DFT results

Task: estimate the PBEsol+D3(BJ) result for BaAgBr6 (R-3m).
Answer: density of states within about 0.2 eV of the Fermi energy 0.445 states/eV per atom

Task: estimate the DFT (PBEsol) result for LaZnGe (P6_3/mmc) (on the lattice of CaZnGe).
Answer: bulk elastic modulus 98 GPa

Task: estimate the evGW0@r2SCAN result for Pb5CdS3Te3 (P3m1).
Answer: photon energy at which the absorption coefficient reaches 10 μm⁻¹ 1.654 eV, power reflection coefficient at 589 nm 50.94 %, real refractive index (589 nm) 5.546, k at 589 nm 1.537, real refractive index (193 nm) 1.188 and k at 193 nm 1.578

Task: estimate the HSE06 hybrid DFT result for Ta3Co7RuAl (P3m1).
Answer: E_form -0.2 eV atom⁻¹

Q: What does TM give for Ni8AuInSn2 (P3m1)?
A: The density of states within about 0.4 eV of the Fermi energy is 0.859 states/eV per atom.

Experimentally, C6H4BrNO2 (P-1) at ambient pressure has a volume of 11.70 Å³/atom (100 K, diffraction).
Task: estimate the r2SCAN+D3(BJ) result for C6H4BrNO2 (P-1) (at 1.5 GPa).
Answer: V/N 10 Å³/atom

Task: estimate the r2SCAN meta-GGA result for Ge3Si4C3 (R3m).
Answer: E_form 0.4 eV atom⁻¹

Q: What does rVV10 give for Cr2OSBr2 (Pmmn) (at 1 GPa)?
A: The max. atomic spin moment ms is 2.681 μ_B.

Q: What does r2SCAN meta-GGA give for Cd5ZnS5Te (P3m1)?
A: The wavenumber of the lowest-lying optical phonon at the Brillouin zone centre (negative if imaginary) is 20.50 cm-1.

Task: estimate the DD-PBE0 result for Ag2SiSe3 (Cc) (at 1.5 GPa).
Answer: calculated electronic band gap 1.8 eV

Q: What does DD-RSH-CAM give for C6H11Cl3O2 (P2_1/c) (at 2 GPa)?
A: The calculated minimum vertical band gap is 9.790 eV.

Task: estimate the mTASK result for MgCu2F6 (P-31m).
Answer: density of states within about 0.2 eV of the Fermi energy 1.074 states/eV per atom, DOS spin polarization near EF -100 % and max. atomic spin moment ms 0.778 μ_B

Q: What does DFT (PBEsol) give for NbPt7 (Fm-3m)?
A: The V/N is 15 Å³/atom.

Task: estimate the LDA+U result for Cs2CuRhF6 (Fm-3m).
Answer: reciprocal of the direction-averaged inverse hole effective mass 4.431 m₀

Q: What does rMS-RPBEl give for SrMnAlIn2 (P4/mmm) (remark: not the ground state; doubtful)?
A: The density of states within about 0.2 eV of the Fermi energy is 0.304 states/eV per atom.

Q: What does DFT (PBEsol) give for La3Ru2Ge3 (C2/m) (-1% biaxial strain in the (010) plane)?
A: The density of states within about 0.2 eV of the Fermi energy is 0.537 states/eV per atom, the E_strained − E_unstrained is 2.073 meV/atom and the average in-plane stress (tensile positive) is -1.487 GPa.